First-principles data

formula, space group, system, lab value, theory, remark, result
UTcC2, Pnma, "N substituting for C (next to 2 Tc and 4 U), 6.25% N", -, r²SCAN, -, electronic density of states near the Fermi level (within about 0.4 eV) 1.225 states/eV per atom
B₂FeInO₆, R-3, -, -, LDA, not the ground state, computed largest energy gap near the Fermi level 0.410 eV; computed HOMO-LUMO energy gap ΔE_HL 0.410 eV
Hf2Sn2PtSe10, Cm, "sheet, 1 layer", -, HISS+SOC, -, computed E_gap 1.6 eV
ordered Ta₀.₅Nb₀.₅W, Pmmm, -, -, WC, -, electronic density of states near the Fermi level (within about 0.4 eV) 0.748 states/eV per atom
RuAgF6, P-31c, -, -, r²SCAN, -, maximum atom-resolved spin moment 1.789 Bohr magnetons
CuNbNi₂, Pmmn, -, -, r²SCAN, -, lattice parameter along the a axis 4.306 Å; unit cell dimension b 5.211 Å; c 4.417 Å; mass per unit volume 9.174 g/cm³; mean nearest-neighbor separation 2.496 Å; mean Nb–neighbor distance (12 nearest neighbors) 2.607 Å
Ag₄LaSn, F-43m, -, -, TPSS, -, electronic density of states near the Fermi level (within about 0.4 eV) 0.505 states/eV per atom
AsFe₂Ni₉, P4/mmm, "Sn_As defect, 1/4 substitution", -, GGA-PBEsol, -, electronic density of states near the Fermi level (within about 0.4 eV) 0.864 states/eV per atom; near-E_F spin polarization -44.58 %; net magnetic moment of the simulation cell (spin only) 40.61 Bohr magnetons; maximum atom-resolved spin moment 2.922 Bohr magnetons
AsC₂SnTa₄, P-6m2, "W_Ta defect (site 1 of 2), 1/16 substitution", -, r²SCAN, -, lattice parameter along the a axis 3.298 Å; c 12.65 Å; average bond length at the dopant site (3 nearest neighbors) 2.198 Å; relative variation of the volume per atom -0.308 %
Au₂BaO₂, I4₁/amd, "V_O (q = 0) defect, simulation box of 30 atoms", -, HSE06, -, average outward displacement of the defect's nearest neighbors -0.179 Å; largest host-atom relaxation distance 0.316 Å
Co₂Pt, -, "film, in (001) orientation,, approximately 11 Å thick, with Ni on the outermost Co sites", -, GGA-PBEsol, -, electronic density of states near the Fermi level (within about 0.2 eV) 1.196 states/eV per atom; near-E_F spin polarization -64.67 %; maximum atom-resolved spin moment 1.866 Bohr magnetons
ordered Ba₀.₅Sr₀.₂₅Ca₀.₂₅S, P2/m, -, -, HSE06, -, mean S–neighbor distance (6 nearest neighbors) 3.074 Å
Ti5NbC2As2, Amm2, -, -, GGA-PBEsol, -, heat of formation -1.0 eV atom⁻¹
Ni₂SbSn(100), Pbcm, slab thickness = 7.9 Å, -, r2SCAN+rVV10, -, computed E_gap 0.0 eV
Au₄BaPd₂, I4/mmm, -, -, r²SCAN, -, lattice parameter along the a axis 7.115 Å; c 5.534 Å
ordered Hf₀.₅Zr₀.₅SeTe, Pm, -, -, r2SCAN+D3(BJ), -, electronic density of states near the Fermi level (within about 0.4 eV) 0.157 states/eV per atom
B₂C₈HgN₈, P-3m1, -, -, MACE-MPA-0+D3(BJ) (machine-learned potential), -, average volume per atom 19 A^3/atom
CeTi2O6, P-31m, -, "CeTi2O6 (C2/m): formation enthalpy -2949 kJ/mol (298 K, oxide melt drop solution calorimetry)", r2SCAN+rVV10, -, heat of formation -3.5 eV atom⁻¹
BrCsFI, I4/mmm, -, -, r²SCAN, -, average volume per atom 36 A^3/atom
Fe₃O₄, Amm2, "Ni_Fe defect (site 1 of 2), 1/18 substitution", -, HSE06, -, net magnetic moment of the simulation cell (spin only) 2 Bohr magnetons
AlHf₄Ni(101), P4/mcc, slab thickness = 8.1 Å, -, GGA-PBEsol, -, computed E_gap 0.0 eV
Nb2Ni, I4/mcm, "(100) surface, 12.3 Å film", -, r²SCAN, -, electronic density of states near the Fermi level (within about 0.2 eV) 1.101 states/eV per atom
ZrTi2VN4, R-3m, "(11-20) surface, 7.5 Å film", -, HSE06, -, WF 2.7 eV
Au₂Nb, P6/mmm, "Pb_Au defect, 1/18 substitution", -, HISS, -, electronic density of states near the Fermi level (within about 0.4 eV) 0.374 states/eV per atom
Al₂Ga₅P₇, R3m, "Liᵢ (q = 0) defect, simulation box of 42 atoms", -, HSE06, doubtful, net magnetic moment of the simulation cell (spin only) 0.500 Bohr magnetons; maximum atom-resolved spin moment 0.011 Bohr magnetons
Ca2MgNi2, Immm, "(100) surface, 6.2 Å film", -, GGA-PBEsol, doubtful, electronic density of states near the Fermi level (within about 0.2 eV) 0.569 states/eV per atom
fluorite-type NiSi₂, -, "Sc_Ni defect, 1/8 substitution", -, MACE-MPA-0 (machine-learned potential), -, substitution energy 1.8 eV
AgGa₂NaTe₄, I-42m, -, -, GGA-PBEsol, -, mass per unit volume 5.142 g/cm³; mean nearest-neighbor separation 2.700 Å; lattice parameter along the a axis 6.055 Å; c 13.75 Å; mean Ga–neighbor distance (4 nearest neighbors) 2.650 Å
Ta4W3Ru, Pmmm, "neutral N interstitial, 32-atom cell", -, r²SCAN, -, largest host-atom relaxation distance 0.306 Å
NbS₇SeSn₃, P3m1, "Te_Se defect, 1/4 substitution", -, r2SCAN+D3(BJ), -, lattice parameter along the a axis 3.613 Å; c 24.17 Å; average bond length at the dopant site (3 nearest neighbors) 2.835 Å; relative variation of the volume per atom 0.943 %
KRh2As2, I4/mmm, "(101) surface, 11.4 Å film", -, HSE06, -, WF 4.3 eV
CrO₆Sr₂Ta, I4/m, "V_Sr (q = 0) defect, vs. pure elements, 30 atoms/cell", -, r²SCAN, "not the ground state; doubtful: the run may have ended in a false, metastable or unconverged electronic or spin state", formation energy 7.5 eV